Computed values

We ran DFT (r2SCAN) on Ag2AlBO4 in I-4 and found that its volume per atom is 10.9 Å³ per atom.
When orthorhombic LaPdSi$_{2}$ in Cmcm, orthorhombic (biaxially strained by +1.5% in the (001) plane) is calculated with DFT (r2SCAN), the volume per atom is 20.0 Å³ per atom.
We ran DFT (r2SCAN) on cubic La$_{2}$FeScSe$_{6}$ in Fm-3m, cubic (pressure: 2 GPa) and found that its average DOS within approximately ±0.2 eV of the Fermi level is 0.542 states/eV per atom, its near-E$_{F}$ spin polarization is -88.75 % and its maximum atom-resolved spin moment is 0.964 μB.
We ran SevenNet-l3i5 (machine-learned potential) on Zr3TiBi4 in P3m1 and found that its elastic modulus C$_{44}$ is 58.30 GPa, its ν$_{VRH}$ is 0.389, its longitudinal sound velocity v$_{l}$ (polycrystalline) is 3.176 km s⁻¹, its polycrystalline shear wave velocity is 1.355 km s⁻¹ and its Debye temperature derived from elastic moduli is 154.3 K.
When MnCo2Si (Fm-3m) is measured, the volume is 11.09 Å³/atom (diffraction). We ran DFT (r2SCAN) on full-Heusler MnCo$_{2}$Si and found that its volume per atom is 10.9 Å³ per atom.
We ran hybrid DFT (HSE06) on tetragonal UGeSe in I4/mmm, tetragonal (under uniaxial strain of +1.5% in the [001] direction, other dimensions fixed) and found that its theoretical band gap E$_{g}$ is 0.00 eV.
When tetragonal TiMnAg$_{6}$ in P4/mmm, tetragonal is calculated with PBEsol+DMFT, the theoretical band gap E$_{g}$ is 0.00 eV.
We ran SCAN+rVV10 on monoclinic Ba$_{2}$ZnHgO$_{4}$ in P2/m, monoclinic and found that its volume per atom is 22.7 Å³ per atom.
As measured, unstrained SiC (3C, F-43m) has a smallest direct gap of 6.0 eV (298 K). We ran DD-r2SCANH on 21H-silicon carbide in P3m1, trigonal (biaxially strained by -1% in the (0001) plane) and found that its theoretical direct gap E$_{g}$,dir is 4.091 eV.
We ran DFT (r2SCAN) on Sn5Pb2Si3 in Imm2 (+1% biaxial strain in the (001) plane) and found that its average DOS within approximately ±0.2 eV of the Fermi level is 0.156 states/eV per atom.
We ran r2SCAN+D3(BJ) on monoclinic AgTe$_{2}$O$_{5}$ in C2/c, monoclinic (biaxially strained by +1.6% in the (001) plane) and found that its average DOS within approximately ±0.4 eV of the Fermi level is 0.251 states/eV per atom, its total energy per atom referenced to zero strain is 2.149 meV per atom and its avg. in-plane stress (+ = tension) is 1.542 GPa.
When tetragonal CsBaTeF in P4/nmm, tetragonal is calculated with RS-DDH, the theoretical direct gap E$_{g}$,dir is 2.509 eV.
We ran hybrid DFT (HSE06) on tetragonal Zr$_{4}$TaC$_{5}$ in I4/m, tetragonal and found that its volume per atom is 12.4 Å³ per atom.
When monoclinic Ag$_{4}$SeF$_{2}$ in P2$_{1}$/m, monoclinic is calculated with DFT (r2SCAN), the volume per atom is 17.5 Å³ per atom.
We ran vdW-DF-C09 on tetragonal SrY$_{2}$Cl$_{8}$ in P4/mmm, tetragonal and found that its volume per atom is 25.9 Å³ per atom.
We ran GAM on monoclinic Ge$_{4}$SSe$_{2}$Te in P2/m, monoclinic (pressure: 1.5 GPa) and found that its volume per atom is 24.6 Å³ per atom.